{"compound": "Mn₅Fe₅Si₆ (manganese iron silicide)", "space_group": "Amm2, orthorhombic", "method": "r2SCAN", "V/N [A^3/atom]": 12.0}
{"compound": "Ho2GaSi", "space_group": "P21/m", "system": "(012) surface", "method": "r2SCAN", "E_surf [J/m²]": 1.22}
{"compound": "3R-copper(I) chromite", "method": "r2SCAN+U", "V/N [A^3/atom]": 10.9, "experiment": "volume 10.91 Å³/atom (diffraction)"}
{"compound": "TiMnFe₄ intermetallic", "space_group": "P3̄m1, trigonal", "system": "(101̄2) surface plane", "method": "r2SCAN", "E_vac − E_F [eV]": 3.97}
{"compound": "GdFeO3-type YVO₃", "method": "r2SCANh", "theoretical lowest direct bandgap [eV]": 1.71, "ρ [g cm⁻³]": 5.58, "formation energy with respect to competing phases [meV/atom]": -51, "experiment": "band gap 1.7 eV (perovskite, single crystal, RIXS at O K edge)"}
{"compound": "GeIrO₄", "space_group": "Cmmm, orthorhombic", "method": "r2SCAN", "shear modulus [GPa]": 115, "modulus of elasticity [GPa]": 303}
{"compound": "SrV₂O₅ (strontium vanadium oxide)", "space_group": "Pmmn, orthorhombic", "method": "r2SCAN", "bulk modulus [GPa]": 71}
{"compound": "Ag₂AsSe₃", "space_group": "Imm2, orthorhombic", "method": "r2SCAN", "heat of formation [eV per atom]": -0.10}